r²SCAN run on Ag5Zr [P4/mmm, tetragonal], copper-for-silver substitution (Cu_Ag) (site 3 of 3), site fraction 1/20 finished: lattice constant a = 2.982 angstrom, c-axis length = 12.07 angstrom, average of the 12 shortest interatomic distances from the doping site = 2.916 angstrom, lattice volume change on a per-atom basis = -1.168 %
r²SCAN run on PbNa2I4 [Cmmm, orthorhombic], silver-for-lead substitution (Ag_Pb), site fraction 1/4 finished: lattice constant a = 9.152 angstrom, unit cell dimension b = 12.87 angstrom, c-axis length = 4.563 angstrom, average of the 6 shortest interatomic distances from the doping site = 3.019 angstrom, lattice volume change on a per-atom basis = -1.894 %
r²SCAN run on AuK4Cl3 [Pm-3m, cubic], selenium-for-chlorine substitution (Se_Cl), site fraction 1/12 finished: lattice constant a = 6.423 angstrom, average of the 6 shortest interatomic distances from the doping site = 3.307 angstrom, lattice volume change on a per-atom basis = 1.309 %
r²SCAN run on SrMgZn2F8 [Cmmm], Ga substituting for Zn, 1 in 8 finished: lattice constant a = 6.639 angstrom, unit cell dimension b = 6.989 angstrom, c-axis length = 6.831 angstrom, average of the 6 shortest interatomic distances from the doping site = 1.888 angstrom, lattice volume change on a per-atom basis = 1.324 %
PBEsol run on BiCu2O4 [I41/a, tetragonal] finished: lattice constant a = 5.763 angstrom, c-axis length = 9.685 angstrom, D_calc = 8.262 g/cc, mean nearest-neighbour distance = 1.956 angstrom, avg. distance from Cu to its 4 NNs = 1.880 angstrom
r²SCAN run on hexagonal nickel nitride, phosphorus-for-nitrogen substitution (P_N), site fraction 1/6 finished: lattice constant a = 4.666 angstrom, c-axis length = 4.248 angstrom, average of the 6 shortest interatomic distances from the doping site = 2.099 angstrom, lattice volume change on a per-atom basis = 4.275 %
r²SCAN run on tantalum(IV) sulfide, arsenic-for-sulfur substitution (As_S) in a sheet, site fraction 1/24 finished: lattice constant a = 3.390 angstrom, z_max − z_min of the atomic positions = 3.309 angstrom, average of the 3 shortest interatomic distances from the doping site = 2.586 angstrom, relative variation of the area per atom = 0.338 %
r²SCAN run on thortveitite (Sc₂Si₂O₇) [C2/m, no. 12], Na-for-Sc substitution, substituted fraction x = 1/6 finished: lattice constant a = 6.536 angstrom, unit cell dimension b = 8.627 angstrom, c-axis length = 4.722 angstrom, average of the 6 shortest interatomic distances from the doping site = 2.452 angstrom, lattice volume change on a per-atom basis = 2.661 %
r²SCAN run on rhombohedral antimony [R-3m, rhombohedral], substitutional magnesium (Mg_Sb), site fraction 1/32 finished: lattice constant a = 4.311 angstrom, c-axis length = 11.73 angstrom, average of the 6 shortest interatomic distances from the doping site = 3.137 angstrom, lattice volume change on a per-atom basis = -0.358 %
r²SCAN run on Ti2AlC MAX phase [P63/mmc] finished: lattice constant a = 3.055 angstrom, c-axis length = 13.71 angstrom; vs lab value: a = 3.04, c = 13.6 Å (powder, XRD)
r²SCAN run on B3N2As [I-4m2, tetragonal] finished: lattice constant a = 2.845 angstrom, c-axis length = 12.15 angstrom
r²SCAN run on InPd9Mg2 [P4/mmm, tetragonal], aluminum-for-indium substitution (Al_In), site fraction 1/4 finished: lattice constant a = 3.965 angstrom, c-axis length = 11.71 angstrom, average of the 12 shortest interatomic distances from the doping site = 2.754 angstrom, lattice volume change on a per-atom basis = -0.790 %
r²SCAN run on Ru3Pt [P63/mmc], Pd substituting for Ru, 1 in 18 finished: lattice constant a = 5.452 angstrom, c-axis length = 4.341 angstrom, average of the 12 shortest interatomic distances from the doping site = 2.728 angstrom, lattice volume change on a per-atom basis = 0.457 %
r²SCAN run on Ti3Rh2In3 [P-62m], Hf substituting for Ti, 1 in 9 finished: lattice constant a = 7.294 angstrom, c-axis length = 3.098 angstrom, average of the 12 shortest interatomic distances from the doping site = 2.957 angstrom, lattice volume change on a per-atom basis = 1.399 %
r²SCAN run on GeSi2 [P63/mmc, hexagonal], antimony-for-germanium substitution (Sb_Ge), site fraction 1/12 finished: lattice constant a = 3.898 angstrom, c-axis length = 19.32 angstrom, average of the 4 shortest interatomic distances from the doping site = 2.597 angstrom, lattice volume change on a per-atom basis = 1.292 %
r²SCAN run on Ni4Nb [Imma, orthorhombic] finished: lattice constant a = 3.790 angstrom, unit cell dimension b = 5.061 angstrom, c-axis length = 12.29 angstrom, D_calc = 9.237 g/cc, mean nearest-neighbour distance = 2.419 angstrom, shortest interatomic distance d_min = 2.336 angstrom
r²SCAN run on C15 Ni2Ce finished: lattice constant a = 7.119 angstrom; vs lab value: a = 7.19 Å (Cu2Mg type (C15))
r²SCAN run on rock-salt cadmium(II) sulfide [Fm-3m, cubic], ruthenium-for-cadmium substitution (Ru_Cd), site fraction 1/27 finished: lattice constant a = 5.437 angstrom, average of the 6 shortest interatomic distances from the doping site = 2.463 angstrom, lattice volume change on a per-atom basis = -0.905 %
r²SCAN run on Cr3Si [Pm-3n], Fe substituting for Si, 12.5% Fe finished: lattice constant a = 4.484 angstrom, average of the 12 shortest interatomic distances from the doping site = 2.509 angstrom, lattice volume change on a per-atom basis = 0.271 %
r²SCAN run on ScLiK2Cl6 [I4/m, tetragonal] finished: lattice constant a = 6.949 angstrom, c-axis length = 10.25 angstrom
r²SCAN run on PbPd2Sc2 [P4/mbm, tetragonal], aluminum-for-lead substitution (Al_Pb), site fraction 1/6 finished: lattice constant a = 7.595 angstrom, c-axis length = 3.340 angstrom, average of the 14 shortest interatomic distances from the doping site = 3.133 angstrom, lattice volume change on a per-atom basis = -1.235 %
PBEsol run on HfFe4Pt [F-43m] finished: lattice constant a = 6.752 angstrom
r2SCAN+D3(BJ) run on tetradymite (Bi2Te2S), arsenic-for-bismuth substitution (As_Bi), site fraction 1/14 finished: lattice constant a = 4.237 angstrom, c-axis length = 30.45 angstrom, average of the 6 shortest interatomic distances from the doping site = 2.952 angstrom, lattice volume change on a per-atom basis = -0.911 %
r²SCAN run on CuMgBa [P4/nmm, tetragonal] finished: lattice constant a = 4.359 angstrom, c-axis length = 9.587 angstrom, D_calc = 4.105 g/cc, mean nearest-neighbour distance = 2.951 angstrom, shortest interatomic distance d_min = 2.732 angstrom
r2SCAN+rVV10 run on MoNbS2Se2 [P-1, triclinic] finished: lattice constant a = 3.332 angstrom, unit cell dimension b = 5.756 angstrom, c-axis length = 12.96 angstrom
r²SCAN run on cubic AlPt3, palladium-for-aluminum substitution (Pd_Al), Pd doping level: 12.5% finished: lattice constant a = 3.896 angstrom, average of the 12 shortest interatomic distances from the doping site = 2.789 angstrom, lattice volume change on a per-atom basis = 0.499 %
r²SCAN run on SnGa2MgN4 [I-42m, tetragonal], vanadium-for-tin substitution, site fraction 1/4 finished: lattice constant a = 4.625 angstrom, c-axis length = 9.262 angstrom, average of the 4 shortest interatomic distances from the doping site = 1.899 angstrom, lattice volume change on a per-atom basis = -1.740 %
r²SCAN run on MoW2Ta3 [P3m1, trigonal], niobium-for-molybdenum substitution (Nb_Mo), site fraction 1/6 finished: lattice constant a = 4.590 angstrom, c-axis length = 5.530 angstrom, average of the 8 shortest interatomic distances from the doping site = 2.819 angstrom, lattice volume change on a per-atom basis = 0.432 %
r2SCAN+rVV10 run on AlB2N2P [P3m1, trigonal], silicon-for-nitrogen substitution (Si_N) (site 2 of 4), Si doping level: 6.25% finished: lattice constant a = 2.681 angstrom, c-axis length = 19.98 angstrom, average of the 3 shortest interatomic distances from the doping site = 1.974 angstrom, lattice volume change on a per-atom basis = -0.098 %
HSE06 run on InPS3Se [P1], O substituting for S (site 2 of 3), 1 in 18 finished: lattice constant a = 5.848 angstrom, unit cell dimension b = 5.896 angstrom, c-axis length = 6.095 angstrom, mean shortest interatomic distance from the doping site = 1.535 angstrom, lattice volume change on a per-atom basis = -0.835 %
r²SCAN run on Hf5Sc3N8 [R-3m, rhombohedral] finished: lattice constant a = 6.380 angstrom, c-axis length = 15.64 angstrom
r²SCAN run on In4AlP4As [Imm2], Si substituting for In (site 3 of 4), 1 in 20 finished: lattice constant a = 4.116 angstrom, unit cell dimension b = 4.131 angstrom, c-axis length = 29.28 angstrom, average of the 4 shortest interatomic distances from the doping site = 2.300 angstrom, lattice volume change on a per-atom basis = -0.900 %